compound & space group & case & expt. & theory & remark & calculated band-gap energy [eV] \\
\hline
tetragonal Ag1 I2 Tl1 & I4/mcm & +1% biaxial strain in the (001) plane, other dimensions held & - & HSE06@PBE & - & 1.9 \\
monoclinic Ge1 Sb4 Sn1 Te8 & Cm & -1% uniaxial strain along [001] & - & PBEsol0 & doubtful: the step to a band edge, which was taken from another method's bands, may not hold here & 1.0 \\
monoclinic Ge1 P4 Sn2 & P2₁/m & - & - & DFT-r2SCAN & - & 0.0 \\
trigonal Ag7 In3 & P3m1 & - & - & LDA (VWN) & - & 0.0 \\
zinc-blende GaN & F-43m & at 8 GPa & GaN (zincblende, F-43m) at ambient pressure: band gap = 3.3 eV (0 K, direct) & GW (G0W0 from PBE) & - & 3.1 \\
4H-silicon carbide & P6₃mc & - & band gap = 3.23 eV (4H, indirect) & GW (G0W0 from PBE) & - & 3.1 \\
fluorite-type lutetium dihydride & Fm3̄m & +1% biaxial strain in the (111) plane & unstrained LuH2 (cubic fluorite, Fm-3m): band gap = 0 eV (metallic, no gap) & WC & - & 0.0 \\
AuCuGa4 & Pmn21 & on the lattice of AuAgGa4 & - & PBE+D4 & - & 0.0 \\
monoclinic Bi2 Ge2 S1 Se1 Te3 & Cm & at 2 GPa & - & DFT-PBEsol & doubtful: the k-points may have missed a band edge, or a crossing of bands & 0.2 \\
zinc-blende SiGe & F4̄3m & - & Si0.5Ge0.5 (alloy, amorphous): optical gap = 1.43 eV (film, hydrogenated a-Si,Ge:H, about 50 at.% Ge, magnetron sputtered, Tauc plot) & GW (G0W0 from PBE) & - & 1.1 \\
Pt1 Se4 Sn1 & - & sheet & - & HSE06@PBE & - & 1.5 \\
PtTe₂ (platinum ditelluride) & - & sheet & - & HSEsol & - & 1.1 \\
monoclinic B1 Na1 Se2 & Cm & at 5 GPa & - & DFT-PBEsol & - & 0.0 \\
tetragonal Cd1 Ge1 Pb1 S4 & I4̄ & +2.4% biaxial strain in the (001) plane & - & HSE06@PBE & - & 2.9 \\
orthorhombic O8 Ti1 Zr3 & Pmm2 & - & - & DFT-PBE & - & 2.6 \\
cubic perovskite rubidium niobate & - & - & - & GW (G0W0 from PBE) & - & 2.2 \\
Bi1 Ge1 Sb1 Te4 & - & sheet & - & DFT-HSE06 & - & 0.6 \\
monoclinic CuSe₂O₅ (copper diselenite) & C2/c & - & - & PBE0 & not the ground state & 3.8 \\
hexagonal LiGaO₂ (lithium gallate) & P6₃/mmc & - & LiGaO2 (orthorhombic, Pna21): band gap = 5.6 eV & DFT-HSE06 & - & 4.5 \\
monoclinic Bi1 S1 Sb1 Te2 & Cm & -1.6% biaxial strain in the (100) plane & - & DFT (LDA) & - & 0.3 \\
rhombohedral Cd2 S1 Se1 & R3m & - & - & HSE06@PBE & - & 1.5 \\
cubic Hf1 O6 Pb2 Ti1 & Fm3̄m & -2.4% uniaxial strain along [110] & - & LDA+U & - & 2.4 \\
InSb & P4/mmm & started as Cmmm & InSb (cubic, F-43m): band gap = 0.18 eV (300 K) & DFT-PBE & - & 0.0 \\
wurtzite aluminum nitride & - & at 3 GPa & AlN (wurtzite, P63mc) at ambient pressure: band gap = 6.2 eV (298 K) & DFT-HSE06 & - & 5.5 \\